r2SCAN0 gives Zn<sub>8</sub>InTi<sub>7</sub>F<sub>48</sub> in R-3 an average volume per atom of 13.2 Å³/atom.
r2SCAN+rVV10 gives PaScTc<sub>2</sub> in Fm-3m an average volume per atom of 18.2 Å³/atom.
HSE06+D3 gives RbSmGeSe<sub>4</sub> in P2<sub>1</sub>2<sub>1</sub>2<sub>1</sub> an average volume per atom of 28.4 Å³/atom. In experiments on it, the volume is 29.92 Å³/atom (298 K, diffraction).
r²SCAN predicts that cubic Ti<sub>2</sub>C has an average volume per atom of 13.3 Å³/atom.